Within r²SCAN, Zr27O49 (P3m1) (+1.6% biaxial strain in the (11-20) plane) is found to have a cell length a of 3.609 Å, a c lattice constant of 80.86 Å, a ρ of 6.007 g cm⁻³, an average nearest-neighbor distance of 2.173 Å, a distance from oxygen to the closest atom in its first coordination shell of 2.098 Å and a first-shell O bond distance (max.) of 2.617 Å.
Within r2SCAN+D3(BJ), SeOCl2 (P21/m) (at 1.5 GPa) is found to have a cell length a of 4.036 Å, a b of 10.22 Å, a c lattice constant of 4.286 Å, a ρ of 3.120 g cm⁻³, an average nearest-neighbor distance of 1.928 Å and a distance from selenium to the closest atom in its first coordination shell of 1.610 Å.
V$_{2}$B (#140) (pressure: 10 GPa) was studied in r²SCAN, where its cell length a equals 5.269 Å, its c lattice constant equals 4.348 Å, its ρ equals 6.202 g cm⁻³, its average nearest-neighbor distance equals 2.224 Å, its distance from vanadium to the closest atom in its first coordination shell equals 2.250 Å and its first-shell V bond distance (max.) equals 2.786 Å.
Within r²SCAN, Pd$_{7}$PbP$_{2}$ (#139) ((001)-plane biaxial strain: -2.4%) is found to have a cell length a of 3.904 Å, a c lattice constant of 20.49 Å, a ρ of 10.79 g cm⁻³, an average nearest-neighbor distance of 2.472 Å, a distance from lead to the closest atom in its first coordination shell of 2.761 Å and a first-shell Pb bond distance (max.) of 2.976 Å.
Within r2SCAN+D3(BJ), ordered GaTe$_{0.25}$Se$_{0.75}$ (#8) is found to have a cell length a of 13.27 Å, a b of 7.667 Å, a c lattice constant of 9.265 Å, a ρ of 5.106 g cm⁻³, an average nearest-neighbor distance of 2.466 Å and a conventional unit cell angle β of 117.4 °.
brownmillerite Sr$_{2}$Fe$_{2}$O$_{5}$ (#57) ([010] axis strained uniaxially by -0.8%) was studied in r²SCAN, where its cell length a equals 5.429 Å, its b equals 11.08 Å, its c lattice constant equals 16.08 Å, its ρ equals 5.038 g cm⁻³, its average nearest-neighbor distance equals 2.024 Å and its distance from oxygen to the closest atom in its first coordination shell equals 1.869 Å. Experiment gives Sr2Fe2O5 (Pbcm) a = 5.523 Å (single crystal, 100 K, single-crystal synchrotron X-ray diffraction, on the paper's own axes).
Within PBEsol, VHfS$_{4}$ (#82) (spin polarization neglected) is found to have a cell length a of 5.315 Å, a c lattice constant of 9.947 Å, a ρ of 4.227 g cm⁻³ and an average nearest-neighbor distance of 2.218 Å.
Within r²SCAN, Pb4SnS5 (R-3m) is found to have a cell length a of 4.202 Å, a c lattice constant of 51.48 Å, a ρ of 7.009 g cm⁻³ and an average nearest-neighbor distance of 2.965 Å.
Au$_{3}$NbS$_{3}$Se (#160) was studied in PBEsol (remark: doubtful), where its cell length a equals 8.389 Å and its c lattice constant equals 9.973 Å.
Within r²SCAN, Ag$_{2}$Te$_{2}$Se (#12) ((001)-plane biaxial strain: -4.5%) is found to have a cell length a of 6.940 Å, a b of 3.967 Å, a c lattice constant of 9.487 Å, a ρ of 7.226 g cm⁻³, an average nearest-neighbor distance of 2.733 Å and a distance from tellurium to the closest atom in its first coordination shell of 2.697 Å.
CrO$_{2}$Cl$_{2}$ (#4) was studied in HSE06+D3, where its cell length a equals 6.528 Å, its b equals 5.054 Å, its c lattice constant equals 7.292 Å, its ρ equals 2.228 g cm⁻³, its average nearest-neighbor distance equals 1.768 Å and its conventional unit cell angle β equals 106.3 °.
MgCd3O4 (Cmmm) (Cmmm order) was studied in HSE06, where its cell length a equals 6.517 Å, its b equals 9.214 Å, its c lattice constant equals 3.246 Å, its ρ equals 7.251 g cm⁻³ and its average nearest-neighbor distance equals 2.249 Å.
Within HSE06, Zn$_{4}$S$_{2}$SeTe (#6) ((001)-plane biaxial strain: -1.6%) is found to have a cell length a of 6.476 Å, a b of 3.947 Å, a c lattice constant of 7.034 Å, a ρ of 4.915 g cm⁻³, an average nearest-neighbor distance of 2.386 Å and a distance from selenium to the closest atom in its first coordination shell of 2.414 Å.
Within rev-vdW-DF2, W$_{2}$VS$_{4}$Se$_{2}$ (#156) (spin polarization neglected) is found to have a cell length a of 3.204 Å, a c lattice constant of 19.30 Å, a ρ of 6.821 g cm⁻³ and an average nearest-neighbor distance of 2.436 Å.
TaMo7 (P4/mmm) (-2.4% uniaxial strain along [110]) was studied in r²SCAN, where its cell length a equals 4.441 Å, its c lattice constant equals 6.392 Å, its ρ equals 11.24 g cm⁻³, its average nearest-neighbor distance equals 2.730 Å, its distance from molybdenum to the closest atom in its first coordination shell equals 2.724 Å and its first-shell Mo bond distance (max.) equals 2.747 Å.
C$_{12}$H$_{8}$N$_{2}$Te$_{4}$ (#2) (pressure: 0.5 GPa) was studied in r2SCAN+D3(BJ), where its cell length a equals 3.427 Å, its b equals 9.067 Å, its c lattice constant equals 10.75 Å, its ρ equals 3.514 g cm⁻³, its average nearest-neighbor distance equals 1.346 Å and its distance from tellurium to the closest atom in its first coordination shell equals 1.713 Å.
Within r²SCAN, YAlGeO5 (Pbam) (+1.5% biaxial strain in the (010) plane) is found to have a cell length a of 7.356 Å, a b of 8.253 Å, a c lattice constant of 5.698 Å, a ρ of 5.156 g cm⁻³, an average nearest-neighbor distance of 1.897 Å and a distance from yttrium to the closest atom in its first coordination shell of 2.255 Å.
Within r²SCAN, In4AlP3Sb2 (I-4m2) is found to have a cell length a of 4.315 Å, a c lattice constant of 30.30 Å, a ρ of 4.843 g cm⁻³ and an average nearest-neighbor distance of 2.605 Å.
Within r²SCAN, Ir$_{2}$Ni$_{4}$In$_{2}$C (#123) is found to have a cell length a of 3.958 Å, a c lattice constant of 7.412 Å, a ρ of 12.31 g cm⁻³ and an average nearest-neighbor distance of 2.270 Å.
Within HSE06+D3, C20H14S2 (P21/c) (at 2 GPa) is found to have a cell length a of 13.43 Å, a b of 7.044 Å, a c lattice constant of 6.917 Å, a ρ of 1.633 g cm⁻³, an average nearest-neighbor distance of 1.200 Å and a distance from carbon to the closest atom in its first coordination shell of 1.079 Å.
BiSbOS2 (P4/nmm) was studied in r2SCAN+D3(BJ), where its cell length a equals 3.893 Å, its c lattice constant equals 13.64 Å, its ρ equals 6.600 g cm⁻³ and its average nearest-neighbor distance equals 2.443 Å.
Within r²SCAN, Sn$_{3}$SeTe$_{2}$ (#139) is found to have a cell length a of 4.431 Å, a c lattice constant of 18.75 Å, a ρ of 6.230 g cm⁻³, an average nearest-neighbor distance of 3.067 Å, a distance from tin to the closest atom in its first coordination shell of 2.999 Å and a first-shell Sn bond distance (max.) of 3.221 Å.
Within r²SCAN, Mg$_{2}$Hg$_{2}$ZnTe$_{5}$ (#160) (ordered R3m structure with 25% unlike-atom pairs) is found to have a cell length a of 4.563 Å, a c lattice constant of 55.57 Å, a ρ of 5.734 g cm⁻³ and an average nearest-neighbor distance of 2.761 Å.
γ-MnS (P63mc) (at 1 GPa) was studied in PBEsol (remark: not the ground state), where its cell length a equals 3.905 Å, its c lattice constant equals 6.295 Å, its ρ equals 3.475 g cm⁻³, its average nearest-neighbor distance equals 2.379 Å, its distance from sulfur to the closest atom in its first coordination shell equals 2.379 Å and its first-shell S bond distance (max.) equals 2.388 Å. Experimentally, MnS (wurtzite, P63mc) at ambient pressure has a = 3.985, c = 6.45 Å (298 K) and a density of 3.248 g/cm³.